DFT results

Lu$_3$GeSe$_2$ (Immm), using the Sc$_3$GeSe$_2$ cell parameters
functional: HSE06
computed energy gap: 0.00 eV

B$_5$N$_3$PAs (Imm2), shear strain of +1.5% between the [001] and [100] directions
functional: GGA-PBEsol
minimum optical phonon frequency ω$_{min}$ at the Γ point (imaginary modes negative): 163.7 1/cm

SrHgSn (P6$_3$mc), -2% uniaxial deformation along [0001]
functional: rev-vdW-DF2
volume per atom: 29.6 Å³ per atom

CrGeSTe (R$\bar{3}$m)
functional: BLYP
remark: doubtful: it includes the strain energy of another functional's geometry
enthalpy of formation: -0.05 eV/atom

zinc aluminum selenide (I$\bar{4}$2m), (110) plane strained biaxially by -2%
functional: r²SCAN
volume per atom: 23.3 Å³ per atom
lab value: unstrained ZnAl2Se4 (I-4): volume = 23.58 Å³/atom (diffraction)

ZrNb$_2$C$_2$ (R$\bar{3}$m)
functional: MACE-MPA-0 (machine-learned potential)
incompressibility: 243 GPa

Zn4Si (I4/m), on the lattice of Al4Si
functional: r²SCAN
density of electronic states g(E) within roughly 0.2 eV on either side of the Fermi level: 0.291 states/eV per atom
isotropically averaged Drude plasma energy: 9.915 eV
ω$_p$ (basal plane): 9.918 eV
c-axis unscreened plasma energy: 9.909 eV
direction-averaged resistivity scaling figure of merit (ρ$_{0λ}$): 7.354 10⁻¹⁶ Ω m²
(ρλ)_ab: 7.258 10⁻¹⁶ Ω m²

CdSb$_2$ (I4$_1$22), (110) plane strained biaxially by +1.5%
functional: optB86b-vdW
computed energy gap: 0.00 eV